DFT results

BaCaMo2O8 in I-4; r²SCAN; median ħω of optical transitions 8.127 eV
Cu2BeSiTe4 in I-42m; SCAN0; calculated direct gap E_g,dir 1.919 eV
Cs2Te3 in Cmc21, ε_[100] = -1%, uniaxial; SCAN; hole effective mass m_h* harmonically averaged over directions 1.203 mₑ
Co2Ta in Fd-3m, ε_[111] = -1.5%, uniaxial; r²SCAN; density of states N(E) averaged over approximately E_F ± 0.2 eV 0.843 states/eV per atom; spin polarization P close to the Fermi level 14.36 %; maximum site-projected spin moment 1.418 μ_B
Cu5NiMn4 in P3m1; MACE-MPA-0 (machine-learned potential) (remark: not the ground state); formation enthalpy 0.12 eV/atom
CuMoO4 in P2/c; r²SCAN; volume 10.8 Å³ per atom; vs measured: CuMoO4 (P-1): volume 11.13 Å³/atom (diffraction)
AgCuY2Se4 in Pm, -1.2% (001) biaxial strain; r²SCAN; lattice parameter a 6.520 Å; b-axis length 4.100 Å; cell parameter along the c axis 7.283 Å; D_calc 5.673 g cm⁻³; average distance from each atom to its closest neighbor 2.561 Å; d_min(Ag–first shell) 2.560 Å
AlZn3Pt4 in I4/mmm; HSE06; lowest zone-center optical phonon frequency (negative if imaginary) 70.55 cm-1
Mn2SSe in I41/amd; PBEsol+DMFT (remark: not the ground state); maximum dynamically screened moment of a d shell in the paramagnetic state 4.527 μ_B; max. instantaneous d moment 4.567 μ_B
NiTi6As2 in P-62m; SevenNet-l3i5 (machine-learned potential); formation enthalpy -0.66 eV/atom
Ag2Ta2C in R-3m; HSE06 (remark: without LO-TO splitting); highest-frequency Γ mode without LO–TO splitting 703 cm-1
Pb2CoWO6 in Fm-3m; LDA; calculated band gap 0.00 eV
Rh3IrTa12 in Fm-3; PET-OMat-S (machine-learned potential); formation enthalpy -0.37 eV/atom
AlIn6P5Sb2 in R3m, +1.2% (0001) biaxial strain; MACE-MPA-0+D3(BJ) (machine-learned potential); energy relative to the unstrained structure 2.671 meV atom⁻¹; average in-plane stress (tensile positive) 1.300 GPa
GaMn4Ge3 in R3, biaxially strained by +3.6% in the (10-10) plane, cell otherwise fixed; PBEsol (remark: doubtful); spin polarization P close to the Fermi level 2.44 %
chalcopyrite ZnSiP2, biaxially strained by +1.6% in the (001) plane, cell otherwise fixed; LDA; m_e* 0.37 mₑ; vs measured: unstrained ZnSiP2 (I-42d): electron mass 0.4 m_e (single crystal)
GaLiK2F6 in Fm-3m, pressurized to 10 GPa; HSE06 (remark: doubtful); hole effective mass m_h* harmonically averaged over directions 2.279 mₑ
RhCdF6 in P-31c; GAM (remark: doubtful: it includes the strain energy of another functional's geometry); formation enthalpy -1.84 eV/atom
VBiBa2N4 in P4mm; PET-MAD-S 1.6 (machine-learned potential); elastic modulus C44 5.18 GPa; Poisson's ratio from the Hill-averaged bulk and shear moduli 0.382
PbAg8 in I4/mmm; PET-OMAD-S (machine-learned potential); formation enthalpy 0.05 eV/atom
GaTa2 in I4/mmm; HSE06; density of states N(E) averaged over approximately E_F ± 0.2 eV 0.681 states/eV per atom; average Fermi velocity 3.670 10⁵ m/s; modulus of rigidity (Hill average) 74.70 GPa; Young's modulus E in the Hill approximation 197.9 GPa; elastic modulus C11 242.2 GPa; elastic modulus C12 196.6 GPa
CaIn2Te4 in I422; r²SCAN; formation enthalpy -0.80 eV/atom
Ag10AuPt in Cm, ε_[010] = +1.6%, uniaxial; PBEsol; volume 16.6 Å³ per atom
PbMn2 in P-62m; r²SCAN; magnetization M 2.43 μB per atom